Simulation summary

Within DFT-PBEsol, zincblende zinc selenide (F-43m, No. 216) (uniaxially strained by +2% along [001]) (remark: without LO-TO splitting) is found to have a top optical phonon of 209 cm-1. Measurements on unstrained ZnSe (zinc blende, F-43m) find a highest zone-centre phonon of 205 cm⁻¹ (powder, 300 K, Raman scattering). AlBN₂ (P-4m2, No. 115) was studied in DFT-PBEsol, where its volume equals 8.1 Å³/atom.